Calculated properties

RbW₃Te₃ (P6₃/m), non-spin-polarized
functional: r2SCAN+rVV10
atomic volume: 27.8 Å3/atom

Mn₂Se₃ (R3̄c)
functional: DFT (r2SCAN)
theoretical density: 5.45 g/cm^3
decomposition energy ΔEd (compound minus competing phases): 40 meV atom⁻¹
E_coh per atom: 3.55 eV per atom
N(EF): 0.35 per eV per atom

Mn₂NiCuAs₂ (Pmn2₁)
functional: DFT (r2SCAN)
formation energy: -0.31 eV per atom

Na₂BaCdP₂ (Pmc2₁)
functional: r2SCAN+rVV10
decomposition energy ΔEd (compound minus competing phases): -6 meV atom⁻¹

barium difluoride (BaF₂) (P6̄)
functional: hybrid DFT (HSE06)
computed min. direct gap: 8.03 eV
theoretical density: 4.89 g/cm^3
decomposition energy ΔEd (compound minus competing phases): 73 meV atom⁻¹
observed: BaF2 (Fm-3m): smallest direct gap 11.0 eV (far-UV reflectance); BaF2 (phase not stated): density 4886 kg/m³, or 4.886 g/cm³ (single crystal, cubic m3m)

α-NaVO₂
functional: DFT (r2SCAN)
highest magnetic moment on any atom: 1.47 Bohr magnetons
observed: NaVO2 (C2/m): ordered moment 0.98 μB (powder, for V)

Na13Zn4As3 (P3m1)
functional: DFT-PBE
magnetic moment per atom: 0.00 μ_B/atom

Si₆C₈N₃F₁₅ (P3)
functional: r2SCAN+rVV10
formation energy: -2.21 eV per atom

LiSbS₂ (Pmm2)
functional: DFT (r2SCAN)
formation energy: -0.71 eV per atom

TbPd₃Au₄ (R3̄m)
functional: DFT (r2SCAN)
remark: 4f levels left out
computed E_gap: 0.00 eV

NiSi (Pmmn)
functional: r2SCAN+rVV10
theoretical density: 6.42 g/cm^3
decomposition energy ΔEd (compound minus competing phases): 56 meV atom⁻¹
E_coh per atom: 5.30 eV per atom
N(EF): 0.25 per eV per atom
observed: NiSi (orthorhombic, Pnma): density 5.97 g/cm³ (calculated from X-ray lattice constants)

W₂Os₅SiB₂ (P4/mbm)
functional: DFT-PBE
theoretical density: 18.00 g/cm^3
decomposition energy ΔEd (compound minus competing phases): -3 meV atom⁻¹
E_coh per atom: 7.81 eV per atom
N(EF): 0.43 per eV per atom

NaCoF₃ (P2₁/c)
functional: r2SCAN+U
current spin polarization along the optimal direction: 0.0 %
maximum altermagnetic spin splitting: 0.00 eV
average AM spin splitting: 0.000 eV
energy of the lowest non-altermagnetic order relative to the lowest altermagnetic order: -10.1 meV per magnetic atom

Cs₂Sr₂BiAs (P4mm)
functional: r2SCAN+rVV10, harmonic
lowest Γ-point optical phonon frequency (r2SCAN, negative if imaginary): 28 cm-1
highest zone-centre mode frequency from r²SCAN, neglecting LO–TO splitting: 145 cm-1
lowest cell-doubling phonon frequency (r2SCAN, negative if imaginary): 14 cm-1
most negative vibrational frequency with the r2SCAN meta-GGA (0 if all frequencies are real): 0 cm-1
maximum phonon wavenumber at the r2SCAN level: 159 cm-1
average phonon frequency (r2SCAN): 79 cm-1

Co₂ClF₅ (C2)
functional: DFT (r2SCAN)
formation energy: -1.88 eV per atom

BaPbF₄ (R3̄m)
functional: DFT (r2SCAN)
magnetic moment per atom: 0.00 μ_B/atom

MgFe4As2 (P42/mnm)
functional: DFT (r2SCAN)
theoretical density: 6.35 g/cm^3
E_coh per atom: 3.81 eV per atom
N(EF): 0.434 per eV per atom

ZrCuSiAs-type LaMnAsO, transition: Néel
functional: PBE+U linear response
Curie-Weiss temperature from linear response: -1610 K
width of the magnon spectrum calculated by linear response: 91 meV
linear-response magnon speed: 25.0 km s⁻¹

Sr2Mn3Ti2O10 (Imm2)
functional: DFT (r2SCAN)
atomic volume: 11.5 Å3/atom

Sc(OH)2Br (P42212)
functional: r2SCAN+rVV10
magnetic moment per atom: 0.00 μ_B/atom

Ca2BiO2(AsO4) (Cmc21)
functional: DFT (r2SCAN)
theoretical density: 5.20 g/cm^3
decomposition energy ΔEd (compound minus competing phases): -43 meV atom⁻¹
E_coh per atom: 4.94 eV per atom

CaBeC₂ (Amm2)
functional: DFT (r2SCAN)
atomic volume: 11.7 Å3/atom

MgNiF₅ (P1̄)
functional: r2SCAN+U
theoretical density: 3.11 g/cm^3
decomposition energy ΔEd (compound minus competing phases): 64 meV atom⁻¹

CrO(SO4) (C2/c)
functional: r2SCAN+U
formation energy: -1.69 eV per atom